LaTi2TaO8 (space group I-4m2) was studied in DFT (LDA), where its computed electronic band gap equals 2.42 eV.
RhAsTe (space group Pmn2_1) was studied in HSE03, where its computed electronic band gap equals 0.00 eV.
HgSbO2I (space group P2_1/m) was studied in DFT-HSE06 (remark: doubtful: it relaxed to a cell whose proportions differ from the given one's by over 8%), where its computed electronic band gap equals 2.75 eV.
NbMoIr2Al4 (space group P-4m2) was studied in HSE12s, where its computed electronic band gap equals 0.00 eV.
LaZnGa (space group Ima2) was studied in DFT-HSE06, where its computed electronic band gap equals 0.00 eV.
Within DFT-HSE06, ordered Ga0.75Al0.25N (space group Amm2) (+3% strain applied along the [001] axis) is found to have a computed electronic band gap of 3.37 eV. In the lab, Ga0.75Al0.25N (alloy, P63mc) shows a band gap of 3.95 eV (film, 106 nm, 300 K, spectroscopic ellipsometry).
ordered W0.5Mo0.5C (space group Pmm2) was studied in HISS, where its computed electronic band gap equals 0.00 eV. Measurements on W0.5Mo0.5C (hexagonal, P-6m2) find a band gap of 0 eV (a metal, no gap).
Within HISS+SOC, β″-MgAl3 (at the lattice parameters of MgGa3) is found to have a computed electronic band gap of 0.00 eV.
ordered Ge0.5Si0.5C (space group R3m) was studied in HSE12s, where its computed electronic band gap equals 1.06 eV.
Within TASK, La3CuGe3 (space group Imm2) (-3% biaxial strain in (001), no Poisson relaxation) is found to have a computed electronic band gap of 0.00 eV.
Within rVV10, Hf3ZrSe8 (space group P-3m1) (at 4 GPa) is found to have a computed electronic band gap of 0.00 eV.
Within GLLB-SC, Zr2Te3SeCl4 (space group Cm) (applied [100]–[010] shear of +4.5%) is found to have a computed electronic band gap of 1.85 eV.
Within r2SCAN+SOC, W4NbC5 (space group Amm2) is found to have a computed electronic band gap of 0.00 eV.
Al2BP3 (space group P3m1) was studied in M06, where its computed electronic band gap equals 2.62 eV.
Within DFT-r2SCAN, PdAuZn (space group Cm) (-0.75% biaxial strain in the (001) plane) is found to have a computed electronic band gap of 0.00 eV.
Within DFT-HSE06, Cu3AlS4 (space group I-42m) (+0.75% strain applied along the [001] axis) is found to have a computed electronic band gap of 0.00 eV.